GGA-PBE run on Li2PtGa (F-43m) finished: volume = 14.1 Å3/atom [observed: volume = 13.97 Å³/atom (diffraction)]
rigid-ion Morse (force field) run on trigonal Ba2SrSn3O9 (P-3m1) finished: volume = 13.9 Å3/atom
GGA-PBE run on monoclinic PrErFeSi2 (C2/m) finished: volume = 20.0 Å3/atom
PET-OMat-S (machine-learned potential) run on tetragonal WSeO6 (P4/mmm) finished: isotropic shear modulus μ (Hill approximation) = 111.6 GPa, E_VRH = 266.9 GPa, elastic modulus C11 = 452.0 GPa, elastic modulus C12 = 10.75 GPa, elastic modulus C13 = -10.34 GPa, elastic modulus C33 = 432.3 GPa
PBE+D3(BJ) run on 1T-hafnium disulfide finished: calculated Eg (direct) = 1.796 eV
EAM (force field) run on cubic CuWMoAl (F-43m) finished: incompressibility = 137 GPa
GGA-PBE run on monoclinic La2YLuO6 (Pm) finished: formation energy per atom = -3.44 eV/atom
GGA-PBE run on MnP-type iron arsenide finished: maximum site-projected spin moment = 1.535 μ_B [observed: ordered moment = 0.5 μB (MnP type, for Fe, double-helical magnetic order)]
GGA-PBEsol run on rutile titanium dioxide, -0.5% biaxial strain in the (001) plane finished: unit-cell parameter a = 4.571 Å, unit-cell edge length c = 2.950 Å, D_calc = 4.303 g cm⁻³, average nearest-neighbor distance ⟨dNN⟩ = 1.944 Å, shortest Ti nearest-neighbour distance = 1.944 Å, first-shell Ti bond distance (max.) = 1.967 Å [observed: unstrained TiO2 (rutile, P42/mnm): a = 4.584, c = 2.953 Å, density = 4.24 g/cm³ (specific gravity of mineral)]
GGA-PBEsol run on tetragonal hafnium oxide (HfO2) (P4_2/nmc) finished: incompressibility = 207 GPa [observed: HfO2 (PbCl2 type, Pnma): bulk modulus = 340 GPa]
r²SCAN run on monoclinic TiTa3Nb2C3 (Cm), +2% biaxial strain in the (001) plane, other dimensions held finished: average DOS within approximately ±0.2 eV of the Fermi level = 0.424 states/eV per atom, E(ε) − E(0) = 19.09 meV atom⁻¹, mean in-plane stress σ∥ (positive = tensile) = 10.52 GPa
PET-OMat-S (machine-learned potential) run on hexagonal TaWCN (P-6) (remark: without LO-TO splitting) finished: ω_max(Γ) = 797 cm-1
PET-OMat-S (machine-learned potential) run on monoclinic Zr2SbSi3 (C2/m) finished: formation energy per atom = -0.54 eV/atom
GGA-PBEsol run on hexagonal tungsten disulfide (WS2) (P6_3/mmc), +1.2% biaxial strain in the (0001) plane finished: calculated band gap = 0.86 eV [observed: unstrained WS2 (2H, P63/mmc): band gap = 1.35 eV]
r²SCAN run on tetragonal Cs3Ni2F7 (I4/mmm) finished: net magnetization = 0.00 μ_B/atom
rigid-ion Morse (force field) run on orthorhombic SrFe2ZrO6 (Imm2), +1% biaxial strain in the (001) plane finished: volume = 11.7 Å3/atom
r²SCAN run on YTaO4 (P-4m2), at 4 GPa finished: calculated band gap = 2.82 eV [observed: YTaO4 (phase not stated) at ambient pressure: optical gap = 5.2 eV (luminescence excitation spectrum)]
GGA-PBEsol run on α-GeTe (R3m) finished: unit-cell parameter a = 4.163 Å, unit-cell edge length c = 10.48 Å, D_calc = 6.339 g cm⁻³, average nearest-neighbor distance ⟨dNN⟩ = 2.829 Å [observed: a = 4.165, c = 10.67 Å (rhombohedral distorted rocksalt, 309 K, hexagonal setting, neutron powder diffraction), density = 6.17 g/cm³ (single crystal, 298 K)]
GGA-PBE run on orthorhombic Ni2InSn (Pmm2) finished: formation energy per atom = -0.21 eV/atom
GGA-PBE run on tetragonal TiMoC (I-4m2), +1% biaxial strain in the (001) plane finished: strain along the (001) plane normal = -0.953 %
GFN1-xTB (tight binding) run on orthorhombic ordered GaP0.25As0.75 (Pmm2), on the lattice of Al4PAs3 (remark: without LO-TO splitting) finished: ω_max(Γ) = 360 cm-1
PET-OMat-S (machine-learned potential) run on InGaBi2 (P3m1) finished: elastic modulus C44 = 12.91 GPa
LAK run on Mn3SSe2 (C2/m), +4.5% biaxial strain in the (010) plane finished: net magnetization = 0.00 μ_B/atom
GGA-PBEsol run on gallium selenide (GaSe), two-dimensional crystal, +0.8% biaxial strain in its plane finished: calculated Eg (direct) = 2.022 eV